First-principles data

YCl3 (C2/m) by vdW-DF2 → formation enthalpy -2.6 eV/atom; vs experimental value: formation enthalpy = -1000 kJ/mol, or -2.591 eV/atom (298 K, evaluated from experimental literature data)
monoclinic SrAl2O4 by rVV10 → formation enthalpy -3.3 eV/atom; vs experimental value: formation enthalpy = -2340.5 kJ/mol (298 K)
LuRh2 Laves phase by vdW-DF3-opt2 → formation enthalpy -0.7 eV/atom
CsAg5Te3 (P4_2/mnm) by HSEsol → formation enthalpy -0.4 eV/atom